Relaxed structures from a DFT study of interstitial P in Si2CN4 (Aea2)

They can include metastable forms and reference structures, such as a clean host or a free molecule. Learned potentials proposed many of the starting structures, and made any amorphous part.

A periodic cell (C12N48PSi24, charge -3), relaxed in r2SCAN with forces of up to 0.36 eV/Å left:
85
Lattice="10.9346 0 0 5.4673 -6.963 -7.2743 5.4673 6.963 -7.2743" pbc="T T T"
C 16.438 -0.081 -14.287
C 11.23 -0.028 -14.343
C 13.549 -0.088 -12.563
N 13.473 1.106 -12.058
N 13.887 -1.165 -11.887
N 19.21 -1.224 -11.795
C 19.136 -0.018 -11.842
N 19.032 1.186 -11.793
Si 13.154 -4.158 -9.709
Si 10.425 -2.827 -9.683
Si 15.869 -2.782 -9.701
Si 11.475 2.815 -9.71
Si 16.944 2.882 -9.671
Si 14.192 4.113 -9.732
Si 8.749 4.331 -9.674
Si 7.687 -4.209 -9.621
C 10.997 -0.017 -9.456
C 16.362 0.061 -9.455
N 10.893 -1.218 -9.42
N 16.165 -1.128 -9.431
N 11.094 1.185 -9.414
N 16.566 1.25 -9.407
N 17.095 -3.698 -8.956
N 8.901 -3.113 -8.956
N 7.529 3.261 -8.957
N 11.631 -3.834 -8.939
N 14.354 -3.185 -8.944
N 12.992 3.156 -8.935
N 10.27 3.785 -8.947
N 15.707 3.849 -8.949
Si 5.998 -4.178 -7.295
Si 11.488 -4.21 -7.261
Si 14.211 -2.86 -7.259
Si 8.755 -2.789 -7.275
Si 13.174 2.792 -7.26
Si 7.641 2.87 -7.286
Si 10.425 4.053 -7.259
Si 15.843 4.319 -7.254
N 5.481 -5.72 -7.068
C 8.2 0.03 -7.083
C 13.657 -0.045 -7.053
N 7.803 1.169 -7.113
N 13.566 1.156 -7.057
P 7.509 6.252 -7.099
N 11.162 -5.852 -7.004
N 13.737 -1.247 -6.994
N 8.595 -1.111 -7.006
N 10.797 5.689 -6.961
N 15.79 5.97 -7.045
N 13.001 -3.841 -6.504
N 7.492 -3.658 -6.536
N 10.266 -3.239 -6.526
N 15.728 -3.133 -6.528
N 11.657 3.105 -6.502
N 6.143 3.272 -6.523
N 8.974 3.585 -6.483
N 14.36 3.75 -6.492
Si 7.675 -4.259 -4.919
Si 4.972 -2.808 -4.856
Si 6.001 2.861 -4.865
Si 8.737 4.19 -4.865
Si 13.192 -4.142 -4.809
Si 10.402 -2.882 -4.849
Si 11.477 2.787 -4.808
Si 14.182 4.116 -4.822
C 5.502 0.022 -4.65
N 5.427 -1.182 -4.638
N 10.739 -1.235 -4.606
C 10.91 -0.041 -4.604
N 5.6 1.226 -4.628
N 11.06 1.155 -4.562
N 6.174 -3.801 -4.105
N 11.656 -3.789 -4.089
N 8.904 -3.279 -4.111
N 3.449 -3.125 -4.085
N 13 3.11 -4.066
N 7.519 3.177 -4.099
N 4.785 3.808 -4.085
N 10.262 3.787 -4.093
N 8.236 -1.229 -2.339
N 3.061 -0.988 -2.308
C 8.17 -0.027 -2.272
N 8.072 1.174 -2.191
N 2.559 1.249 -1.833
C 2.654 -0.004 -1.526

A periodic cell (C12N48PSi24, charge -1), relaxed in r2SCAN with forces of up to 0.22 eV/Å left:
85
Lattice="10.9346 0 0 5.4673 -6.963 -7.2743 5.4673 6.963 -7.2743" pbc="T T T"
C 16.464 -0.034 -14.506
C 10.864 0.009 -14.346
N 19.241 -1.218 -11.861
C 19.164 -0.015 -11.905
N 13.086 1.044 -11.942
N 19.091 1.189 -11.892
N 14.363 -1.041 -11.771
C 14.082 0.278 -11.793
P 15.845 0.011 -11.596
C 16.21 -0.019 -9.773
Si 7.659 -4.152 -9.694
Si 13.138 -4.109 -9.739
Si 10.383 -2.795 -9.714
Si 15.876 -2.776 -9.668
Si 16.901 2.686 -9.664
Si 11.435 2.843 -9.717
Si 8.686 4.128 -9.7
Si 14.188 4.115 -9.726
N 10.737 -1.166 -9.471
C 10.907 0.027 -9.496
N 11.07 1.218 -9.449
N 16.175 -1.199 -9.218
N 16.593 1.114 -9.24
N 17.087 -3.807 -8.957
N 11.626 -3.742 -8.986
N 8.876 -3.166 -8.956
N 12.948 3.189 -8.954
N 10.207 3.773 -8.962
N 15.699 3.774 -8.969
N 14.355 -3.23 -8.933
N 7.499 3.148 -8.944
N 11.104 -5.799 -7.268
Si 11.458 -4.152 -7.327
Si 5.962 -4.137 -7.286
Si 8.708 -2.828 -7.27
Si 14.174 -2.835 -7.281
Si 7.672 2.82 -7.266
Si 13.12 2.797 -7.289
Si 10.412 4.121 -7.297
Si 15.854 4.139 -7.3
N 10.898 5.73 -7.152
N 5.518 -5.757 -7.079
C 13.623 -0.029 -7.066
N 13.509 1.172 -7.059
N 8.38 -1.187 -6.987
N 13.709 -1.23 -7.003
C 8.237 0.013 -7
N 16.19 5.773 -7.019
N 8.128 1.216 -6.933
N 7.486 -3.808 -6.537
N 12.955 -3.825 -6.534
N 10.23 -3.232 -6.534
N 15.687 -3.164 -6.519
N 11.598 3.121 -6.524
N 6.15 3.197 -6.535
N 14.336 3.771 -6.54
N 8.884 3.855 -6.532
Si 7.6 -4.221 -4.86
Si 13.136 -4.167 -4.854
Si 4.901 -2.773 -4.854
Si 6.008 2.88 -4.862
Si 14.171 4.125 -4.865
Si 10.393 -2.919 -4.845
Si 11.459 2.75 -4.84
Si 8.797 4.214 -4.843
N 10.737 -1.28 -4.562
N 5.202 -1.12 -4.617
C 10.938 -0.091 -4.62
C 5.468 0.057 -4.624
N 11.143 1.098 -4.618
N 5.736 1.233 -4.566
N 11.613 -3.883 -4.099
N 6.126 -3.715 -4.098
N 8.88 -3.305 -4.107
N 3.382 -3.146 -4.111
N 12.983 3.127 -4.11
N 7.496 3.343 -4.112
N 10.259 3.711 -4.081
N 4.754 3.797 -4.113
N 7.996 1.19 -2.372
N 8.352 -1.197 -2.274
C 8.177 -0.003 -2.34
C 2.723 -0.01 -2.175
N 2.85 -1.208 -2.137
N 2.602 1.19 -2.15

A periodic cell (C12N48PSi24, charge +1), relaxed in r2SCAN with forces of up to 0.34 eV/Å left:
85
Lattice="10.9346 0 0 5.4673 -6.963 -7.2743 5.4673 6.963 -7.2743" pbc="T T T"
C 16.489 0.001 -14.304
C 21.453 -0.059 -14.233
N 19.319 1.202 -12.403
C 19.282 0.02 -11.952
C 13.713 -0.024 -11.876
N 14.002 -1.191 -11.84
N 13.434 1.149 -11.845
N 19.288 -1.133 -11.677
Si 7.687 -4.178 -9.675
Si 13.16 -4.127 -9.739
Si 15.895 -2.861 -9.716
Si 10.42 -2.812 -9.667
Si 11.489 2.83 -9.68
Si 16.944 2.771 -9.666
Si 8.736 4.118 -9.663
Si 14.232 4.139 -9.717
N 16.333 -1.244 -9.506
C 16.422 -0.042 -9.47
C 10.973 -0.002 -9.415
N 11.142 1.192 -9.43
N 16.528 1.158 -9.387
N 10.794 -1.196 -9.348
N 11.643 -3.819 -8.961
N 15.747 3.802 -8.951
N 17.09 -3.837 -8.93
N 8.895 -3.187 -8.936
N 14.371 -3.166 -8.948
N 7.54 3.103 -8.939
N 13.003 3.215 -8.939
N 10.263 3.788 -8.937
Si 11.504 -4.138 -7.283
Si 8.728 -2.861 -7.253
Si 14.216 -2.684 -7.3
Si 13.19 2.928 -7.256
Si 10.413 4.147 -7.266
Si 15.94 4.214 -7.275
Si 5.977 -4.097 -7.247
Si 7.676 2.776 -7.249
N 13.893 -1.049 -7.122
C 13.782 0.149 -7.054
N 5.633 5.804 -7.077
N 11.378 -5.803 -6.975
C 8.183 -0.051 -6.978
N 8.004 1.141 -6.961
N 10.71 5.802 -7.018
P 14.467 -5.986 -6.928
N 5.255 -5.695 -6.896
N 8.357 -1.247 -6.93
N 13.687 1.345 -6.931
N 7.506 -3.86 -6.522
N 12.968 -3.596 -6.511
N 10.238 -3.266 -6.524
N 15.721 -3.076 -6.515
N 6.152 3.162 -6.523
N 11.657 3.211 -6.513
N 8.906 3.755 -6.525
N 14.372 3.975 -6.51
Si 13.175 -4.053 -4.882
Si 10.436 -2.898 -4.855
Si 11.493 2.759 -4.861
Si 8.761 4.128 -4.857
Si 7.674 -4.182 -4.834
Si 4.968 -2.769 -4.817
Si 5.992 2.856 -4.845
Si 14.207 4.145 -4.808
C 11.039 -0.092 -4.657
N 11.219 1.101 -4.674
N 10.872 -1.287 -4.59
C 5.444 0.049 -4.556
N 5.301 -1.15 -4.508
N 5.583 1.245 -4.535
N 11.66 -3.908 -4.099
N 6.171 -3.77 -4.088
N 3.452 -3.187 -4.071
N 8.925 -3.237 -4.103
N 7.495 3.244 -4.111
N 12.995 3.169 -4.083
N 10.252 3.682 -4.096
N 4.789 3.849 -4.083
C 8.254 0.004 -2.402
N 8.147 1.206 -2.444
N 8.391 -1.184 -2.261
C 2.715 -0.037 -2.165
N 2.852 -1.233 -2.144
N 2.577 1.162 -2.131

A periodic cell (C12N48PSi24, charge +3), relaxed in r2SCAN with forces of up to 0.34 eV/Å left:
85
Lattice="10.9346 0 0 5.4673 -6.963 -7.2743 5.4673 6.963 -7.2743" pbc="T T T"
C 16.613 -0.084 -14.358
C 10.95 0.047 -14.26
N 18.985 1.126 -12.255
N 13.874 -1.183 -11.871
C 19.156 -0.071 -11.866
C 13.714 0.012 -11.91
N 13.569 1.208 -11.904
N 19.303 -1.23 -11.759
Si 7.703 -4.173 -9.672
Si 13.186 -4.079 -9.728
Si 10.423 -2.775 -9.715
Si 15.937 -2.787 -9.721
Si 11.518 2.834 -9.716
Si 16.931 2.833 -9.659
Si 8.75 4.149 -9.675
Si 14.236 4.179 -9.727
N 10.831 -1.172 -9.467
C 11 0.022 -9.475
N 16.33 -1.175 -9.427
C 16.409 0.028 -9.444
N 11.162 1.215 -9.431
N 16.495 1.232 -9.407
N 11.651 -3.764 -8.967
N 17.116 -3.788 -8.953
N 8.918 -3.153 -8.961
N 14.395 -3.106 -8.971
N 7.542 3.145 -8.96
N 10.281 3.787 -8.962
N 13.021 3.238 -8.95
N 15.747 3.874 -8.948
Si 6.033 -4.111 -7.275
Si 11.456 -4.125 -7.343
Si 8.765 -2.798 -7.286
Si 14.296 -2.724 -7.318
Si 7.68 2.796 -7.276
Si 13.179 2.803 -7.293
Si 10.406 4.033 -7.287
Si 15.908 4.186 -7.257
N 13.523 1.145 -7.058
N 11.696 -5.894 -7.038
C 13.563 -0.053 -7
C 8.285 0.001 -6.999
N 8.018 1.174 -6.995
N 5.298 5.822 -6.951
N 10.749 5.779 -7.049
N 5.543 -5.704 -6.937
N 13.58 -1.274 -6.888
N 8.565 -1.173 -6.94
P 13.493 -5.794 -6.848
N 13.13 -4.018 -6.594
N 7.549 -3.757 -6.54
N 10.28 -3.292 -6.513
N 15.761 -3.093 -6.532
N 6.18 3.201 -6.527
N 11.669 3.181 -6.523
N 8.911 3.772 -6.532
N 14.378 3.791 -6.517
Si 7.702 -4.141 -4.867
Si 6.047 2.818 -4.857
Si 8.777 4.164 -4.858
Si 13.163 -4.115 -4.75
Si 4.983 -2.778 -4.839
Si 10.432 -2.835 -4.844
Si 11.481 2.778 -4.845
Si 14.241 4.02 -4.83
N 10.902 -1.242 -4.652
C 10.974 -0.037 -4.662
C 5.473 0.018 -4.573
N 5.705 1.199 -4.571
N 11.05 1.166 -4.62
N 5.231 -1.161 -4.497
N 6.193 -3.764 -4.114
N 11.644 -3.833 -4.098
N 3.465 -3.218 -4.084
N 8.924 -3.174 -4.112
N 13.01 3.105 -4.092
N 7.564 3.186 -4.113
N 4.821 3.782 -4.101
N 10.298 3.801 -4.115
N 8.372 -1.108 -2.324
C 8.238 0.074 -2.252
N 2.881 -1.205 -2.168
C 2.759 -0.007 -2.147
N 2.648 1.192 -2.047
N 8.088 1.271 -1.989

A periodic cell (C12N48PSi24, charge -2, atomic moments summing to 0.6 μB), relaxed in r2SCAN with forces of up to 0.21 eV/Å left:
85
Lattice="10.9346 0 0 5.4673 -6.963 -7.2743 5.4673 6.963 -7.2743" pbc="T T T"
C 16.454 -0.054 -14.297
C 11.25 -0.042 -14.334
C 13.576 -0.063 -12.345
C 19.13 -0.027 -11.864
N 13.466 1.129 -11.9
N 13.874 -1.18 -11.781
N 19.214 -1.23 -11.824
N 19.018 1.175 -11.816
Si 13.151 -4.162 -9.708
Si 10.419 -2.823 -9.69
Si 15.874 -2.802 -9.698
Si 11.467 2.813 -9.711
Si 16.939 2.856 -9.68
Si 14.188 4.114 -9.726
Si 8.748 4.258 -9.697
Si 7.682 -4.192 -9.648
C 10.965 -0.009 -9.466
N 10.863 -1.211 -9.427
N 16.205 -1.16 -9.424
C 16.393 0.031 -9.448
N 11.055 1.192 -9.429
N 16.594 1.221 -9.402
N 17.095 -3.738 -8.951
N 8.896 -3.132 -8.955
N 7.519 3.25 -8.951
N 15.702 3.816 -8.954
N 11.63 -3.82 -8.946
N 14.358 -3.192 -8.947
N 12.983 3.152 -8.943
N 10.263 3.785 -8.948
Si 5.99 -4.185 -7.283
Si 11.485 -4.186 -7.269
Si 14.212 -2.854 -7.265
Si 8.747 -2.805 -7.273
Si 13.156 2.787 -7.268
Si 7.651 2.862 -7.283
Si 10.428 4.091 -7.267
Si 15.839 4.28 -7.27
C 8.199 0.025 -7.055
C 13.654 -0.043 -7.052
N 7.892 1.192 -7.062
N 15.871 5.926 -7.08
N 11.143 -5.822 -7.011
N 5.485 -5.737 -7.04
N 13.759 -1.243 -6.994
N 8.507 -1.142 -6.996
N 13.538 1.156 -7.05
N 10.831 5.714 -6.972
P 7.604 6.553 -7.046
N 12.999 -3.833 -6.515
N 7.51 -3.732 -6.536
N 10.263 -3.22 -6.527
N 15.735 -3.139 -6.532
N 11.634 3.112 -6.511
N 6.161 3.286 -6.526
N 8.926 3.723 -6.51
N 14.357 3.741 -6.506
Si 7.672 -4.228 -4.886
Si 4.961 -2.808 -4.858
Si 6.001 2.858 -4.869
Si 13.177 -4.16 -4.827
Si 10.406 -2.869 -4.848
Si 11.475 2.785 -4.818
Si 14.186 4.116 -4.838
Si 8.737 4.184 -4.84
C 5.484 0.022 -4.664
N 5.598 1.224 -4.661
N 5.385 -1.179 -4.63
N 10.748 -1.23 -4.594
C 10.916 -0.037 -4.601
N 11.063 1.16 -4.564
N 6.17 -3.785 -4.104
N 11.648 -3.801 -4.095
N 8.9 -3.254 -4.112
N 3.447 -3.167 -4.095
N 12.996 3.122 -4.078
N 7.521 3.165 -4.104
N 4.784 3.804 -4.092
N 10.26 3.778 -4.096
N 8.252 -1.229 -2.304
N 3.021 -1.068 -2.345
C 8.168 -0.028 -2.254
N 8.054 1.171 -2.179
N 2.585 1.218 -1.989
C 2.677 -0.016 -1.692

A periodic cell (C12N48PSi24, atomic moments summing to 0.6 μB), relaxed in r2SCAN with forces of up to 0.35 eV/Å left:
85
Lattice="10.9346 0 0 5.4673 -6.963 -7.2743 5.4673 6.963 -7.2743" pbc="T T T"
C 16.466 -0.033 -14.499
C 10.86 0.007 -14.335
N 13.072 1.055 -11.972
N 19.219 -1.226 -11.857
C 19.153 -0.022 -11.899
N 19.066 1.181 -11.878
N 14.375 -1.029 -11.806
C 14.059 0.293 -11.839
P 15.812 -0.03 -11.656
Si 7.674 -4.165 -9.696
Si 13.131 -4.115 -9.736
Si 10.381 -2.791 -9.714
Si 15.874 -2.845 -9.671
Si 11.44 2.842 -9.717
Si 16.914 2.754 -9.675
Si 8.691 4.132 -9.7
Si 14.179 4.122 -9.731
C 16.302 -0.035 -9.642
N 10.747 -1.167 -9.47
C 10.913 0.026 -9.498
N 11.076 1.219 -9.457
N 16.218 -1.234 -9.257
N 16.592 1.137 -9.281
N 17.093 -3.817 -8.955
N 11.622 -3.748 -8.983
N 8.872 -3.163 -8.958
N 12.952 3.192 -8.953
N 10.209 3.771 -8.961
N 15.692 3.768 -8.968
N 14.352 -3.213 -8.941
N 7.498 3.146 -8.944
Si 5.962 -4.148 -7.281
Si 11.455 -4.147 -7.321
Si 8.708 -2.822 -7.275
Si 14.172 -2.834 -7.277
Si 7.668 2.826 -7.262
Si 13.123 2.798 -7.289
Si 10.415 4.121 -7.298
Si 15.85 4.144 -7.294
N 11.095 -5.796 -7.223
N 5.506 -5.757 -7.062
C 13.625 -0.026 -7.07
N 13.523 1.175 -7.061
N 10.901 5.731 -7.13
N 8.373 -1.183 -6.99
N 13.715 -1.228 -7.021
C 8.233 0.016 -7.007
N 8.111 1.219 -6.954
N 16.197 5.771 -7.011
N 7.482 -3.796 -6.54
N 12.959 -3.826 -6.534
N 10.227 -3.223 -6.539
N 15.694 -3.153 -6.53
N 11.598 3.119 -6.53
N 6.141 3.187 -6.54
N 14.335 3.776 -6.538
N 8.883 3.85 -6.53
Si 7.593 -4.196 -4.865
Si 13.14 -4.172 -4.854
Si 10.386 -2.91 -4.854
Si 4.898 -2.765 -4.861
Si 11.463 2.741 -4.851
Si 5.999 2.875 -4.863
Si 14.166 4.119 -4.861
Si 8.794 4.187 -4.848
N 10.743 -1.281 -4.556
N 5.196 -1.117 -4.615
C 10.931 -0.089 -4.608
C 5.469 0.058 -4.615
N 11.119 1.104 -4.6
N 5.745 1.233 -4.554
N 11.603 -3.89 -4.102
N 6.119 -3.711 -4.101
N 8.88 -3.304 -4.109
N 3.383 -3.149 -4.11
N 12.977 3.117 -4.109
N 7.491 3.347 -4.109
N 10.267 3.725 -4.081
N 4.754 3.801 -4.114
N 8.011 1.197 -2.355
N 8.363 -1.191 -2.275
C 8.188 0.003 -2.333
C 2.725 -0.015 -2.167
N 2.842 -1.214 -2.128
N 2.611 1.184 -2.138

A periodic cell (C12N48PSi24, charge +2, atomic moments summing to 0.6 μB), relaxed in r2SCAN with forces of up to 0.22 eV/Å left:
85
Lattice="10.9346 0 0 5.4673 -6.963 -7.2743 5.4673 6.963 -7.2743" pbc="T T T"
C 16.582 -0.029 -14.359
C 11.028 0.01 -14.285
N 19.022 1.145 -12.364
C 13.694 -0.021 -11.884
C 19.176 -0.023 -11.88
N 13.504 1.167 -11.894
N 13.897 -1.208 -11.824
N 19.33 -1.168 -11.636
Si 7.688 -4.17 -9.677
Si 13.17 -4.103 -9.716
Si 10.417 -2.781 -9.682
Si 15.907 -2.832 -9.707
Si 11.503 2.845 -9.686
Si 16.936 2.795 -9.667
Si 8.728 4.131 -9.669
Si 14.246 4.154 -9.736
N 16.339 -1.22 -9.463
C 16.427 -0.019 -9.46
N 10.808 -1.168 -9.402
C 10.987 0.025 -9.422
N 11.159 1.219 -9.385
N 16.531 1.183 -9.411
N 11.644 -3.774 -8.958
N 8.898 -3.164 -8.951
N 17.096 -3.824 -8.944
N 14.376 -3.135 -8.948
N 7.531 3.124 -8.938
N 13.001 3.282 -8.934
N 10.262 3.805 -8.943
N 15.738 3.812 -8.936
Si 6.002 -4.135 -7.261
Si 11.53 -4.064 -7.3
Si 8.744 -2.843 -7.269
Si 14.256 -2.691 -7.29
Si 7.666 2.769 -7.256
Si 13.176 2.921 -7.265
Si 10.37 4.1 -7.274
Si 15.922 4.175 -7.257
N 11.737 -5.877 -7.059
N 10.651 5.853 -7.051
N 13.884 -1.079 -7.029
C 8.264 -0.031 -6.98
C 13.738 0.119 -7.039
N 8.035 1.152 -6.966
N 13.593 1.314 -6.987
N 5.489 5.772 -7.011
P 13.522 -6.183 -6.907
N 5.565 -5.744 -6.935
N 8.508 -1.212 -6.93
N 7.518 -3.79 -6.527
N 13.002 -3.642 -6.512
N 10.238 -3.337 -6.511
N 15.733 -3.133 -6.52
N 6.15 3.14 -6.515
N 11.653 3.27 -6.51
N 8.883 3.769 -6.518
N 14.368 3.931 -6.497
Si 7.68 -4.171 -4.856
Si 10.428 -2.873 -4.853
Si 11.487 2.787 -4.853
Si 13.158 -4.049 -4.846
Si 4.972 -2.804 -4.835
Si 6.008 2.806 -4.835
Si 8.753 4.132 -4.838
Si 14.234 4.104 -4.798
N 10.883 -1.259 -4.704
C 11.008 -0.057 -4.715
N 11.142 1.143 -4.686
C 5.44 0.011 -4.556
N 5.264 -1.181 -4.523
N 5.608 1.204 -4.51
N 6.181 -3.777 -4.09
N 11.651 -3.848 -4.089
N 3.466 -3.23 -4.063
N 8.927 -3.236 -4.11
N 7.527 3.176 -4.106
N 13.001 3.156 -4.088
N 10.264 3.734 -4.097
N 4.813 3.812 -4.081
N 8.447 -1.142 -2.411
C 8.259 0.037 -2.364
N 2.838 -1.221 -2.168
C 2.735 -0.02 -2.178
N 2.639 1.182 -2.118
N 8.07 1.222 -2.144

A periodic cell (C12N48PSi24, charge +3), relaxed in r2SCAN with forces of up to 0.20 eV/Å left:
85
Lattice="10.9346 0 0 5.4673 -6.963 -7.2743 5.4673 6.963 -7.2743" pbc="T T T"
C 10.926 -0.01 -14.345
C 16.343 0.053 -14.29
C 19.084 0.018 -11.983
N 18.869 1.211 -11.992
N 13.752 -1.173 -11.826
N 19.273 -1.158 -11.815
C 13.638 0.027 -11.843
N 13.541 1.228 -11.78
Si 16.843 2.872 -9.762
Si 8.759 4.237 -9.751
Si 7.631 -4.154 -9.702
Si 13.096 -4.133 -9.693
Si 15.806 -2.891 -9.707
Si 10.37 -2.779 -9.688
Si 11.437 2.855 -9.688
Si 14.153 4.195 -9.698
N 16.167 -1.147 -9.484
C 16.567 -0.05 -9.507
N 10.708 -1.143 -9.401
C 10.899 0.045 -9.419
N 17.111 1.105 -9.44
N 10.985 1.254 -9.353
P 7.962 1.248 -9.221
N 11.583 -3.751 -8.958
N 14.309 -3.135 -8.952
N 7.571 3.002 -8.992
N 12.945 3.228 -8.952
N 17.058 -3.755 -8.939
N 8.837 -3.159 -8.938
N 15.672 3.71 -8.928
N 10.216 3.862 -8.95
N 8.029 1.176 -7.437
Si 5.942 -4.154 -7.26
Si 11.44 -4.111 -7.289
Si 8.705 -2.926 -7.256
Si 14.172 -2.751 -7.277
Si 13.102 2.865 -7.275
Si 10.387 4.211 -7.265
Si 15.822 4.161 -7.252
Si 7.625 2.919 -7.164
N 5.385 5.747 -7.068
N 5.548 -5.773 -7.025
N 11.065 -5.723 -7.001
N 13.853 -1.125 -7.019
C 8.188 -0.032 -7.038
C 13.673 0.065 -7.039
N 13.518 1.26 -7.009
N 10.675 5.827 -6.96
N 8.319 -1.188 -6.923
N 7.466 -3.808 -6.507
N 12.937 -3.701 -6.55
N 10.215 -3.149 -6.524
N 15.686 -3.146 -6.529
N 6.104 3.153 -6.514
N 11.585 3.221 -6.531
N 8.862 3.806 -6.494
N 14.313 3.846 -6.518
Si 13.096 -4.105 -4.912
Si 4.911 -2.807 -4.852
Si 10.355 -2.758 -4.859
Si 11.438 2.841 -4.862
Si 7.637 -4.138 -4.819
Si 5.945 2.819 -4.805
Si 8.69 4.187 -4.802
Si 14.161 4.168 -4.839
N 10.789 -1.166 -4.584
C 5.41 0 -4.574
C 10.907 0.034 -4.621
N 5.619 1.186 -4.606
N 11.011 1.233 -4.605
N 5.212 -1.187 -4.493
N 6.115 -3.783 -4.094
N 11.571 -3.769 -4.118
N 3.383 -3.187 -4.104
N 8.845 -3.117 -4.101
N 7.482 3.173 -4.106
N 12.948 3.19 -4.093
N 4.739 3.814 -4.086
N 10.223 3.817 -4.103
C 2.565 -0.042 -2.153
N 2.505 1.156 -2.169
N 2.597 -1.263 -2.076
N 8.46 -1.147 -2.081
C 8.228 0.037 -2.134
N 8.015 1.222 -2.122

A periodic cell (C12N48PSi24, charge +2, atomic moments summing to 0.6 μB), relaxed in r2SCAN with forces of up to 0.23 eV/Å left:
85
Lattice="10.9346 0 0 5.4673 -6.963 -7.2743 5.4673 6.963 -7.2743" pbc="T T T"
C 11.001 -0.04 -14.339
C 16.381 -0.027 -14.26
N 13.802 -1.311 -11.872
N 19.346 -1.154 -11.877
C 13.652 -0.117 -11.917
C 19.157 0.036 -11.874
N 13.502 1.081 -11.906
N 18.959 1.225 -11.804
Si 13.146 -4.198 -9.679
Si 7.71 -4.097 -9.704
Si 10.458 -2.796 -9.704
Si 15.883 -2.826 -9.715
Si 11.465 2.8 -9.7
Si 16.965 2.841 -9.727
Si 14.205 4.071 -9.684
Si 8.782 4.213 -9.736
C 16.432 0.008 -9.575
N 16.629 1.2 -9.565
N 16.247 -1.185 -9.534
N 10.897 -1.205 -9.379
C 10.973 -0.002 -9.433
N 11.037 1.2 -9.399
N 11.621 -3.835 -8.956
N 17.12 -3.774 -8.964
N 14.368 -3.196 -8.974
N 8.898 -3.067 -8.96
N 7.526 3.277 -8.996
N 10.275 3.813 -8.962
N 15.726 3.758 -8.959
N 12.99 3.131 -8.947
N 8.029 1.145 -7.424
Si 7.667 2.872 -7.356
Si 6.012 -4.18 -7.302
Si 11.5 -4.198 -7.284
Si 8.761 -2.888 -7.283
Si 14.225 -2.834 -7.295
Si 13.178 2.787 -7.272
Si 10.425 4.122 -7.278
Si 15.902 4.121 -7.282
C 8.222 0.006 -7.206
N 5.667 -5.805 -7.048
N 11.082 -5.796 -6.959
N 13.851 -1.216 -6.993
C 13.715 -0.019 -7.028
N 13.569 1.178 -6.984
N 5.406 5.725 -7.029
N 10.733 5.744 -6.942
N 8.405 -1.168 -6.744
N 15.741 -3.208 -6.55
N 7.536 -3.812 -6.533
N 13.008 -3.807 -6.545
N 10.277 -3.19 -6.537
N 6.18 3.111 -6.54
N 11.65 3.145 -6.533
N 8.922 3.664 -6.528
N 14.382 3.792 -6.536
Si 7.656 -4.269 -4.865
Si 13.189 -4.12 -4.867
Si 10.387 -2.919 -4.865
Si 4.983 -2.842 -4.881
P 8.421 -0.806 -4.947
Si 11.546 2.862 -4.861
Si 8.733 4.036 -4.852
Si 14.252 4.189 -4.865
Si 5.993 2.779 -4.847
N 5.455 -1.228 -4.657
N 10.198 -1.094 -4.697
C 10.822 0.022 -4.675
C 5.433 -0.017 -4.647
N 11.275 1.105 -4.622
N 5.484 1.185 -4.591
N 6.171 -3.838 -4.111
N 11.683 -3.662 -4.11
N 8.902 -3.308 -4.097
N 3.463 -3.137 -4.13
N 7.538 3.035 -4.105
N 13.031 3.21 -4.108
N 10.256 3.681 -4.105
N 4.827 3.818 -4.108
N 8.361 -1.239 -2.276
N 2.963 -1.121 -2.22
C 2.828 0.076 -2.203
C 8.199 -0.046 -2.115
N 2.693 1.273 -2.133
N 8.047 1.142 -2.013

A periodic cell (C12N48PSi24, atomic moments summing to 0.5 μB), relaxed in r2SCAN with forces of up to 0.40 eV/Å left:
85
Lattice="10.9346 0 0 5.4673 -6.963 -7.2743 5.4673 6.963 -7.2743" pbc="T T T"
C 10.928 0.035 -14.321
C 16.371 0.019 -14.327
N 13.8 -1.211 -11.945
C 13.674 -0.016 -11.91
C 19.14 0.021 -11.878
N 18.955 1.214 -11.854
N 19.315 -1.17 -11.843
N 13.571 1.184 -11.826
N 10.872 -1.135 -10.008
Si 10.417 -2.761 -9.761
Si 7.69 -4.092 -9.688
Si 13.127 -4.105 -9.684
Si 15.869 -2.789 -9.697
Si 11.471 2.802 -9.672
Si 16.91 2.854 -9.703
Si 8.726 4.172 -9.69
Si 14.181 4.179 -9.696
N 16.249 -1.162 -9.452
C 16.381 0.036 -9.483
N 16.512 1.234 -9.455
C 10.898 -0.183 -9.186
N 11.157 1.159 -9.179
N 7.496 3.202 -8.951
N 15.702 3.832 -8.953
N 17.095 -3.752 -8.944
N 11.62 -3.712 -8.941
N 8.894 -3.083 -8.948
N 14.355 -3.136 -8.938
N 12.978 3.201 -8.934
N 10.241 3.782 -8.943
P 10.744 0.491 -7.582
Si 5.993 -4.123 -7.272
Si 11.451 -4.108 -7.278
Si 8.708 -2.803 -7.259
Si 14.204 -2.786 -7.257
Si 7.618 2.816 -7.281
Si 13.167 2.862 -7.258
Si 10.396 4.144 -7.264
Si 15.867 4.191 -7.275
N 7.739 1.143 -7.053
N 5.582 -5.731 -7.004
N 11.078 -5.749 -7.047
N 13.878 -1.143 -6.979
C 7.995 -0.032 -7.011
C 13.77 0.057 -7.014
N 13.663 1.262 -6.99
N 5.339 5.802 -7.033
N 10.724 5.786 -7.005
N 8.246 -1.21 -6.906
N 7.514 -3.814 -6.516
N 12.971 -3.755 -6.522
N 10.235 -3.135 -6.52
N 15.721 -3.148 -6.512
N 6.128 3.212 -6.519
N 11.632 3.185 -6.506
N 8.889 3.713 -6.523
N 14.345 3.871 -6.533
Si 5.978 2.79 -4.858
Si 8.708 4.122 -4.856
Si 7.675 -4.174 -4.836
Si 13.129 -4.122 -4.846
Si 4.946 -2.845 -4.824
Si 10.383 -2.791 -4.841
Si 11.461 2.841 -4.817
Si 14.192 4.163 -4.848
N 10.733 -1.158 -4.562
C 5.534 -0.055 -4.603
N 5.682 1.138 -4.647
N 5.403 -1.253 -4.499
C 10.925 0.031 -4.529
N 11.111 1.222 -4.452
N 6.132 -3.885 -4.088
N 11.611 -3.753 -4.103
N 3.414 -3.154 -4.09
N 8.865 -3.154 -4.095
N 7.491 3.167 -4.095
N 12.965 3.219 -4.087
N 4.727 3.679 -4.111
N 10.227 3.807 -4.097
N 2.919 -1.153 -2.151
N 8.331 -1.16 -2.167
C 2.773 0.046 -2.179
C 8.17 0.035 -2.172
N 2.631 1.245 -2.149
N 8.006 1.229 -2.115
